r²SCAN+SOC gives cubic perovskite strontium ferrate(IV) a total magnetic moment per atom of 0.78 μ_B/atom. Measurements on it find a saturation moment per atom of 0.7 μB (in a saturating field, 4 K, pulsed-field magnetization along [111]).
MACE-MPA-0 (machine-learned potential) gives IrPtCu (P4/nmm) an average volume per atom of 14.1 A^3/atom.
PBEsol+D3 gives ZnMgCdTe3 (Cc) an electron effective mass m* of 0.11 m0.
PET-OMat-S (machine-learned potential) gives MoW3N4 (P3m1) a Hill-averaged shear modulus GH of 77.64 GPa, a VRH Young's modulus of 213.7 GPa, a stiffness matrix element C11 of 367.0 GPa, a stiffness matrix element C12 of 230.3 GPa, a stiffness matrix element C13 of 197.7 GPa and a stiffness matrix element C33 of 677.1 GPa.
LDA gives HfRh4Zn2Ga (P4/mmm) an average volume per atom of 13.7 A^3/atom.
r2SCAN predicts that MgRb2SiS4 (I-42m) has a computed bandgap energy of 4.24 eV.
PET-MAD-S 1.6 (machine-learned potential) gives Zn2GeSiN4 (I-4) (remark: without LO-TO splitting) a maximum zone-center phonon frequency (no LO-TO splitting) of 820 cm^-1.
PBEsol predicts that Nb2WV2 (R-3m) has a stiffness matrix element C33 of 257.3 GPa, a stiffness matrix element C44 of 60.23 GPa, an intraband plasma frequency ωp (isotropic average) of 6.258 eV, an ωp (basal plane) of 6.164 eV, a free-carrier plasma energy in the c direction of 6.444 eV and a (ρλ)_avg over directions of 5.849 10⁻¹⁶ Ω m².
LDA predicts that Cd2Mg4TeSe5 (P1) has a harmonic mean of the directional hole effective masses of 0.396 m0 and a mixing energy relative to Mg2CdTe3 and Mg2CdSe3 in the Cc structure of 8.775 meV atom⁻¹.
r2SCAN predicts that Co2CaSi2 (I4/mmm) (ε_[110] = +2%, uniaxial) has a mean ε_trans of -0.430 %.
MACE-MPA-0 (machine-learned potential) predicts that RuNbVTa (P4mm) has a lowest ω_opt(Γ) (< 0 if imaginary) of 131.2 cm^-1.
PET-OMat-S (machine-learned potential) gives Rh (P63/mmc) (+2% biaxial strain in the (0001) plane, other dimensions held) an E_strain of 18.57 meV atom⁻¹ and an average in-plane stress (tensile positive) of 10.07 GPa.